Simulation summary

With r2SCAN, we obtain for FeSbO$_{4}$ (iron antimonate) (F222) (+0.8% biaxial strain in the (100) plane) a largest spin moment on one atom of 3.843 μB, an energy relative to the unstrained cell of 1.656 meV/atom and a mean in-plane stress, positive in tension of 2.661 GPa.

Calculations on LiFePO$_{4}$ (lithium iron phosphate) (Pnma) with PBE+U yield a volume of 11 Å³ per atom. Experiment gives LiFePO4 (Pnma) a volume of 10.41 Å³/atom (diffraction).

With PET-OMat-S (machine-learned potential), we obtain for CdO$_{3}$Zn$_{2}$ (Cm) (+0.75% uniaxial strain along [100]) an energy relative to the unstrained cell of 0.205 meV/atom and a uniaxial stress, positive in tension of 0.643 GPa.

With PBE, we obtain for TiSiO$_{4}$ (titanium orthosilicate) (F$\bar{4}$3m) a volume of 21 Å³ per atom.

With LDA, we obtain for 2H-silicon carbide (+1.5% biaxial strain in the (0001) plane) a hole mass (harmonic mean over directions) of 0.621 m_e, an energy relative to the unstrained cell of 8.647 meV/atom and a mean in-plane stress, positive in tension of 8.770 GPa. Experimentally, unstrained SiC (6H, P63mc) has a hole mass of 1 m_e (single overall value).

With LDA, we obtain for S$_{4}$SeTeZn$_{6}$ (P3m1) a formation energy of -0.8 eV per atom.

Calculations on GaIn$_{3}$N$_{4}$ (P3m1) (+2.4% biaxial strain in the (10-10) plane) with CHGNet 0.3.0 (machine-learned potential) yield a volume of 15 Å³ per atom.

With GW (G0W0@PBE), we obtain for Mg$_{4}$SeTe$_{3}$ (P3m1) (-1.5% biaxial strain in the (0001) plane, other dimensions held) a calculated smallest direct gap of 3.385 eV.

With SevenNet-0+D3(BJ) (machine-learned potential), we obtain for cubic antiperovskite Ca3GeO (Pm-3m) a formation energy of -1.7 eV per atom.

Calculations on WMoSi4 (C2/m) (+1% biaxial strain in the (001) plane) with PW91 yield a density of states within about 0.2 eV of the Fermi level of 0.089 states/eV per atom.

With PBEsol, we obtain for CHf$_{2}$Mo$_{2}$N$_{3}$ (P$\bar{6}$m2) (-3% uniaxial strain along [11-20]) a calculated band gap of 0.0 eV.

Calculations on AsPbRh$_{4}$ (R$\bar{3}$m) with LDA (remark: doubtful: it includes the strain energy of another functional's geometry) yield a formation energy of 0.0 eV per atom.

Calculations on AgBr$_{2}$Cu (R3m) (-1% uniaxial strain along [0001]) with LDA yield a calculated band gap of 0.3 eV.

With PBE, we obtain for Y$_{2}$O$_{3}$ (yttrium oxide) (R$\bar{3}$c) (+1.5% biaxial strain in the (0001) plane, other dimensions held) a mean distance to the nearest neighbour of 2.273 Å, a shortest distance from O to its first shell of neighbours of 2.273 Å and a longest distance from O to its first shell of neighbours of 2.383 Å.

Calculations on defect chalcopyrite cadmium indium telluride with PBEsol (remark: without LO-TO splitting) yield a highest zone-center phonon of 173 cm⁻¹. Measurements on CdIn2Te4 (I-42m) find a highest zone-centre phonon of 169 cm⁻¹ (infrared reflectivity).

With LAK, we obtain for layered perovskite strontium orthotitanate (+1% biaxial strain in the (110) plane) a calculated smallest direct gap of 2.758 eV.